| Formula | Space group | System | Theory | Remark | Result | observed |
|---|---|---|---|---|---|---|
| Al2CO | Ima2 | As substituting for O (site 2 of 2), 1 in 8 | vdW-DF2 | doubtful | net magnetic moment of the simulation cell (spin only) 0.000 Bohr magnetons; largest single-site spin moment (m_max) 0.000 Bohr magnetons | - |
| FeCo₇ | P4/mmm, #123 | gold replacing cobalt (site 2 of 4), x_Au = 3.57% | DFT-PBEsol | - | cell length a 3.494 Å; lattice constant c 7.013 Å; average nearest-neighbor distance at the 12-coordinate dopant site 2.538 Å; relative change in volume per atom 1.881 % | - |
| ordered W₀.₇₅Mo₀.₂₅Te₂ | P6̄m2, #187 | vanadium replacing tungsten (site 2 of 2), sublattice concentration 1/9 | DFT-PBE | doubtful: the moment doesn't fit the electron count, so bands are partly filled on this k-mesh | net magnetic moment of the simulation cell (spin only) 0.613 Bohr magnetons; largest single-site spin moment (m_max) 0.581 Bohr magnetons | - |
| ordered SrAl₀.₅In₁.₅S₄ | Pm, #6 | - | PET-OMat-S+D3(BJ) (machine-learned potential) | - | polycrystalline transverse sound velocity 2.334 km/s; Debye temperature from elastic constants 265.0 K | - |
| lithium niobite (LiNbO₂) | - | (112̄0) facet, 7.3 Å thick film | HSE06@PBE | - | calculated band gap 0.89 eV | - |
| MoSi₄C₅ | P3m1, #156 | nitrogen replacing carbon (site 3 of 5), sublattice concentration 1/20 | DFT (r2SCAN) | - | cell length a 3.084 Å; lattice constant c 13.10 Å; average nearest-neighbor distance at the 4-coordinate dopant site 1.982 Å; relative change in volume per atom -0.485 % | - |
| Sr2TiSnO6 | Fm-3m | - | revPBE | - | ΔHf -2.66 eV atom⁻¹ | - |
| ordered PbZr₀.₅Ti₀.₅O₃ | P4mm, #99 | nitrogen replacing oxygen (next to 1 Ti), x_N = 8.33% | DFT-PBEsol | - | cell length a 5.633 Å; lattice constant c 4.264 Å; average distance from the dopant atom to the nearest neighboring atom 1.879 Å; relative change in volume per atom -0.021 % | - |
| Hf₂ZrS₃Se₃ | Cm, #8 | free-standing 2D crystal, 2 ML | PBE+D3(BJ) | - | cleavage energy Ecl 0.43 J/m² | - |
| Si₈C₇Ge | Pm, #6 | boron replacing silicon (site 1 of 8), sublattice concentration 1/16 | DFT-PBE | - | cell length a 7.617 Å; cell length b 3.099 Å; lattice constant c 7.653 Å; average nearest-neighbor distance at the 4-coordinate dopant site 1.811 Å; relative change in volume per atom -2.323 % | - |
| ScAl₂P₃ | P6̄m2, #187 | (112̄0) facet, 7.2 Å thick film | DFT-PBE | doubtful: it includes the strain energy of another functional's geometry | γ_surf 0.85 J/m² | - |
| GePb2SiC3Sn | Pmm2 | - | DFT-PBEsol | - | volume 18.1 Å³/atom | - |
| SnSi3 | P3m1 | (11-20) surface, 4.1 Å film, hydrogen-capped | hybrid DFT (HSE06) | - | electron affinity χ 2.53 eV | - |
| HfZrTaSe6 | Cm | sheet, 1 layer | PBE+D3(BJ) | - | ΔHf -1.02 eV atom⁻¹ | - |
| In₂GaP₂As | Imm2, #44 | neutral arsenic self-interstitial, calculated in a cell of 30 atoms | DFT-PBE | doubtful | net magnetic moment of the simulation cell (spin only) 0.999 Bohr magnetons | - |
| Hf₂ZrSn₃N₈ | C2/m, #12 | - | PBEsol0 | doubtful: it includes the strain energy of another functional's geometry | formation energy referenced to the R3̄m phases of Hf₃Sn₃N₈ and Zr₃Sn₃N₈ 0.612 meV per atom | - |
| HfSnSSe₃ | P3m1, #156 | nitrogen replacing sulfur, sublattice concentration 1/4 | hybrid DFT (HSE06) | - | calculated max. energy gap near EF 0.664 eV; calculated gap between the highest occupied and lowest unoccupied levels 0.000 eV | - |
| alpha-SnS | Pnma | - | vdW-DF-cx | - | ΔHf -0.64 eV atom⁻¹ | formation enthalpy -100 kJ/mol (298 K) |
| Mg4SSe3 | Pm | - | DFT-PBEsol | - | cell length a 6.688 Å; cell length b 4.168 Å; lattice constant c 7.227 Å | - |
| magnesium silicon arsenide (MgSiAs₂) | Pna2₁, #33 | (010) facet, 12.6 Å thick film | HSE06@PBE | doubtful: the step to a band edge, which was taken from another method's bands, may not hold here | calculated band gap 1.98 eV | bulk MgSiAs2 (I-42d): optical gap 1.83 eV (at an unstated temperature) |
| zinc-blende gallium phosphide | - | (110) facet, 17.3 Å thick film | DFT (r2SCAN) | doubtful: it includes the strain energy of another functional's geometry | γ_surf 0.91 J/m² | surface energy 0.94 J/m² ((110) face, fracture energy, fracture experiments) |
| germanium diselenide (GeSe₂) | Fdd2, #43 | (100) facet, 9.8 Å thick film | HSE06@PBE | - | calculated direct band gap 1.928 eV | bulk GeSe2 (P21/c): band gap 2.5 eV (crystalline) |
| Ti₄VN₅ | Immm, #71 | (001) facet, 22.2 Å thick film | PET-MAD-S 1.6 (machine-learned potential) | - | γ_surf 2.96 J/m² | - |
| γ-Si₂GeN₄ | - | - | MACE-MPA-0 (machine-learned potential) | - | volume 8.9 Å³/atom | - |
| AlB2-type zirconium diboride | P6/mmm, #191 | tantalum replacing zirconium, sublattice concentration 1/8 | MACE-MPA-0 (machine-learned potential) | - | substitution energy E_sub 0.69 eV | - |
| Ba₃ZrTi₂O₉ | Cmm2, #35 | - | DFT (r2SCAN) | - | calculated max. energy gap near EF 2.622 eV; calculated gap between the highest occupied and lowest unoccupied levels 2.622 eV | - |
| ordered Ge₀.₅Si₀.₅O₂ | P4̄2₁m, #113 | neutral silicon-site vacancy, vs. pure elements, 24 atoms/cell | DFT-PBE | - | E_f 13.70 eV | - |
| BaNCSCl | P2₁/m, #11 | (010) facet, 4.6 Å thick film | DFT-PBEsol | - | ionization energy 6.48 eV | - |
| MgZn4SSe4 | R3m | (11-20) surface, 4.0 Å film | vdW-DF-C09 | doubtful: it includes the strain energy of another functional's geometry | γ_surf 0.53 J/m² | - |
| AuGaAl | R3̄m, #166 | - | PET-MAD-S 1.6 (machine-learned potential) | - | Hill-averaged shear modulus GH 27.16 GPa; E_VRH 74.47 GPa; elastic stiffness coefficient c11 140.8 GPa; elastic stiffness coefficient c12 78.64 GPa; elastic stiffness coefficient c13 69.44 GPa; elastic stiffness coefficient c33 147.6 GPa | - |
| B32 LiZn | - | (111) facet, 10.5 Å thick film | DFT-PBEsol | - | work function φ 4.07 eV | - |
| tantalum diselenide (TaSe₂) | P6₃/mmc, #194 | free-standing 2D crystal, 3 ML | PBE+D3(BJ) | - | work function φ 5.41 eV | TaSe2 (P63/mmc): work function 5.5 eV (film, 4 layers, in-situ ultraviolet photoemission) |